Benchmark for Sr2BN2Cl (Pnma)

### Volume
| source | value | notes |
|---|---|---|
| DFT-r2SCAN | 19.95 Å³/atom | calculated |
| r2SCAN+rVV10 | 19.67 Å³/atom | calculated |
| experiment | 19.87 Å³/atom | diffraction |
| experiment | 19.73 Å³/atom | diffraction |